First-principles data

AlInN2 [P4/mmm] by PBE → D$_{calc}$ 6.392 g/cm^3, average nearest-neighbour interatomic distance 2.225 angstrom, average distance from Al to its 6 nearest neighbors 2.226 angstrom, average distance from In to its 6 nearest neighbors 2.226 angstrom
trigonal Al$_5$GaIn$_6$S$_6$Se$_6$ [P31m] by PBE+D3(BJ) → D$_{calc}$ 4.297 g/cm^3, average nearest-neighbour interatomic distance 2.489 angstrom, length of lattice vector a 6.564 angstrom, lattice parameter c 16.15 angstrom, average distance from Ga to its 4 nearest neighbors 2.493 angstrom, average distance from Al to its 4 nearest neighbors 2.480 angstrom
monoclinic CdMgO$_4$Zn$_2$ [Pm] by r2SCAN → D$_{calc}$ 5.103 g/cm^3, average nearest-neighbour interatomic distance 1.980 angstrom, length of lattice vector a 5.656 angstrom, cell length b 3.322 angstrom, lattice parameter c 5.750 angstrom, β angle of the conventional unit cell 93.06 °
ScAlTaVO8 [I-4] by r2SCAN → D$_{calc}$ 5.879 g/cm^3, average nearest-neighbour interatomic distance 1.843 angstrom, length of lattice vector a 5.002 angstrom, lattice parameter c 9.749 angstrom, average distance from Sc to its 8 nearest neighbors 2.235 angstrom, average distance from Al to its 8 nearest neighbors 2.151 angstrom
monoclinic AlGaP$_2$ [Cm] by r2SCAN → D$_{calc}$ 3.173 g/cm^3, average nearest-neighbour interatomic distance 2.299 angstrom, length of lattice vector a 13.11 angstrom, cell length b 3.853 angstrom, lattice parameter c 10.99 angstrom, β angle of the conventional unit cell 116.2 °
rhombohedral CoCu$_5$S$_8$ [R$\bar{3}$m] by r2SCAN → D$_{calc}$ 4.678 g/cm^3, average nearest-neighbour interatomic distance 2.258 angstrom, length of lattice vector a 6.809 angstrom, lattice parameter c 16.80 angstrom, average distance from Co to its 4 nearest neighbors 2.255 angstrom, average distance from Cu to its 4 nearest neighbors 2.305 angstrom
monoclinic Bi$_4$S$_3$Se$_3$ [P2/m] by PBE+D3(BJ) → D$_{calc}$ 7.210 g/cm^3, average nearest-neighbour interatomic distance 2.811 angstrom, length of lattice vector a 7.046 angstrom, cell length b 4.076 angstrom, lattice parameter c 9.640 angstrom, β angle of the conventional unit cell 103.5 °
orthorhombic BN$_2$Sc [Pmn2$_1$] by PBEsol → D$_{calc}$ 4.022 g/cm^3, average nearest-neighbour interatomic distance 1.651 angstrom, length of lattice vector a 2.910 angstrom, cell length b 5.423 angstrom, lattice parameter c 4.384 angstrom, average distance from Sc to its 4 nearest neighbors 2.139 angstrom
monoclinic Cd$_3$PbS$_6$Sn$_2$ [Pm] by PBE → D$_{calc}$ 5.732 g/cm^3, average nearest-neighbour interatomic distance 2.738 angstrom, length of lattice vector a 7.040 angstrom, cell length b 4.040 angstrom, lattice parameter c 9.923 angstrom, β angle of the conventional unit cell 90.13 °
orthorhombic Al$_2$As$_3$Ga$_2$P [Fmm2] by r2SCAN → D$_{calc}$ 4.201 g/cm^3, average nearest-neighbour interatomic distance 2.407 angstrom, length of lattice vector a 7.952 angstrom, cell length b 7.952 angstrom, lattice parameter c 11.23 angstrom, average distance from As to its 4 nearest neighbors 2.451 angstrom
tetragonal In$_2$SeTe [P4/mmm] by PBEsol → D$_{calc}$ 6.713 g/cm^3, average nearest-neighbour interatomic distance 2.997 angstrom, average distance from Te to its 6 nearest neighbors 2.999 angstrom, average distance from Se to its 6 nearest neighbors 2.999 angstrom
Al4GaB7N12 [P3m1] by PBEsol → D$_{calc}$ 3.733 g/cm^3, average nearest-neighbour interatomic distance 1.619 angstrom, length of lattice vector a 5.612 angstrom, lattice parameter c 6.873 angstrom, average distance from B to its 4 nearest neighbors 1.651 angstrom, average distance from Ga to its 4 nearest neighbors 1.866 angstrom
Ag3PtAu2 [C2] by r2SCAN → D$_{calc}$ 14.93 g/cm^3, average nearest-neighbour interatomic distance 2.854 angstrom, length of lattice vector a 4.996 angstrom, cell length b 8.646 angstrom, lattice parameter c 5.014 angstrom, β angle of the conventional unit cell 110.4 °
Sn3PbTe4 [Pm-3m] by PBE → D$_{calc}$ 6.642 g/cm^3, average nearest-neighbour interatomic distance 3.225 angstrom, length of lattice vector a 6.451 angstrom, average distance from Sn to its 6 nearest neighbors 3.225 angstrom, average distance from Pb to its 6 nearest neighbors 3.225 angstrom
hexagonal C$_2$NNb$_3$ [P6$_3$22] by PBEsol → D$_{calc}$ 8.141 g/cm^3, average nearest-neighbour interatomic distance 2.211 angstrom, length of lattice vector a 5.272 angstrom, lattice parameter c 5.369 angstrom, average distance from N to its 6 nearest neighbors 2.211 angstrom, average distance from C to its 6 nearest neighbors 2.211 angstrom
rhombohedral Al$_2$GaInO$_6$ [R3] by PBEsol → D$_{calc}$ 5.663 g/cm^3, average nearest-neighbour interatomic distance 1.922 angstrom, length of lattice vector a 5.031 angstrom, lattice parameter c 13.42 angstrom, average distance from Al to its 6 nearest neighbors 1.942 angstrom, average distance from Ga to its 6 nearest neighbors 2.007 angstrom
rhombohedral Mg$_6$O$_{12}$SeTe [R$\bar{3}$] by PBEsol → D$_{calc}$ 4.210 g/cm^3, average nearest-neighbour interatomic distance 1.914 angstrom, length of lattice vector a 8.494 angstrom, lattice parameter c 10.31 angstrom, average distance from Te to its 6 nearest neighbors 1.920 angstrom, average distance from Se to its 6 nearest neighbors 1.819 angstrom
Zn3CdSe4 [I-42m] by PBE+D3(BJ) → D$_{calc}$ 5.832 g/cm^3, average nearest-neighbour interatomic distance 2.526 angstrom, length of lattice vector a 5.974 angstrom, lattice parameter c 9.966 angstrom, average distance from Zn to its 4 nearest neighbors 2.543 angstrom, average distance from Cd to its 4 nearest neighbors 2.668 angstrom
monoclinic C$_6$Nb$_2$Ta$_5$W [Pm] by PBEsol → D$_{calc}$ 13.29 g/cm^3, average nearest-neighbour interatomic distance 2.174 angstrom, length of lattice vector a 5.364 angstrom, cell length b 3.099 angstrom, lattice parameter c 10.28 angstrom, β angle of the conventional unit cell 99.99 °
VHfZrNbO8 [I-4] by r2SCAN → D$_{calc}$ 6.944 g/cm^3, average nearest-neighbour interatomic distance 1.953 angstrom, length of lattice vector a 4.998 angstrom, lattice parameter c 10.37 angstrom, average distance from Hf to its 8 nearest neighbors 2.197 angstrom, average distance from Zr to its 8 nearest neighbors 2.201 angstrom
Sn3MgO4 [P-1] by PBEsol → D$_{calc}$ 5.417 g/cm^3, average nearest-neighbour interatomic distance 2.093 angstrom, length of lattice vector a 5.935 angstrom, cell length b 6.012 angstrom, lattice parameter c 7.842 angstrom, average distance from Mg to its 4 nearest neighbors 2.003 angstrom
monoclinic zinc metagermanate [C2/m] by PBE → D$_{calc}$ 5.639 g/cm^3, average nearest-neighbour interatomic distance 1.874 angstrom, length of lattice vector a 12.51 angstrom, cell length b 3.036 angstrom, lattice parameter c 5.977 angstrom, β angle of the conventional unit cell 105.3 °
orthorhombic Al$_2$As$_3$In$_2$Sb [Amm2] by PBEsol → D$_{calc}$ 4.854 g/cm^3, average nearest-neighbour interatomic distance 2.543 angstrom, length of lattice vector a 4.249 angstrom, cell length b 8.459 angstrom, lattice parameter c 12.00 angstrom, average distance from As to its 4 nearest neighbors 2.573 angstrom
MgZnSi2O6 [R3] by PBEsol → D$_{calc}$ 4.493 g/cm^3, average nearest-neighbour interatomic distance 1.818 angstrom, length of lattice vector a 4.755 angstrom, lattice parameter c 13.70 angstrom, average distance from Si to its 6 nearest neighbors 1.801 angstrom
monoclinic Al$_3$As$_2$GaPSb [Pm] by r2SCAN → D$_{calc}$ 3.963 g/cm^3, average nearest-neighbour interatomic distance 2.443 angstrom, length of lattice vector a 6.668 angstrom, cell length b 4.052 angstrom, lattice parameter c 7.028 angstrom, β angle of the conventional unit cell 90.01 °
Cd3FeO4 [Fmmm] by PBE (remark: not the ground state) → D$_{calc}$ 6.280 g/cm^3, average nearest-neighbour interatomic distance 2.019 angstrom, length of lattice vector a 6.471 angstrom, cell length b 6.682 angstrom, lattice parameter c 11.18 angstrom, average distance from Fe to its 4 nearest neighbors 1.868 angstrom
orthorhombic Cd$_2$S$_4$TeZn$_3$ [Imm2] by PBEsol → D$_{calc}$ 4.908 g/cm^3, average nearest-neighbour interatomic distance 2.408 angstrom, length of lattice vector a 3.989 angstrom, cell length b 4.027 angstrom, lattice parameter c 28.51 angstrom, average distance from Zn to its 4 nearest neighbors 2.392 angstrom
rhombohedral LiO$_6$SbTi$_2$ [R3] by PBE → D$_{calc}$ 4.524 g/cm^3, average nearest-neighbour interatomic distance 1.923 angstrom, length of lattice vector a 5.418 angstrom, lattice parameter c 13.88 angstrom, average distance from Ti to its 6 nearest neighbors 2.010 angstrom
L12 Ni$_3$Pt [Pm$\bar{3}$m] by PBEsol → D$_{calc}$ 13.22 g/cm^3, average nearest-neighbour interatomic distance 2.545 angstrom, length of lattice vector a 3.599 angstrom, average distance from Ni to its 12 nearest neighbors 2.545 angstrom, average distance from Pt to its 12 nearest neighbors 2.545 angstrom; vs measured: a = 3.646 Å (295 K)
Hf2SnSiO8 [P-1] by PBEsol → D$_{calc}$ 7.821 g/cm^3, average nearest-neighbour interatomic distance 1.911 angstrom, length of lattice vector a 4.706 angstrom, cell length b 5.523 angstrom, lattice parameter c 5.556 angstrom, average distance from Si to its 6 nearest neighbors 1.838 angstrom
monoclinic Al$_3$Ga$_2$InN$_6$ [Pm] by PBE → D$_{calc}$ 4.904 g/cm^3, average nearest-neighbour interatomic distance 1.934 angstrom, length of lattice vector a 5.581 angstrom, cell length b 3.220 angstrom, lattice parameter c 7.900 angstrom, β angle of the conventional unit cell 90.12 °
triclinic C$_2$GeO$_8$Si [P1] by PBE → D$_{calc}$ 2.777 g/cm^3, average nearest-neighbour interatomic distance 1.477 angstrom, length of lattice vector a 4.350 angstrom, cell length b 6.291 angstrom, lattice parameter c 6.298 angstrom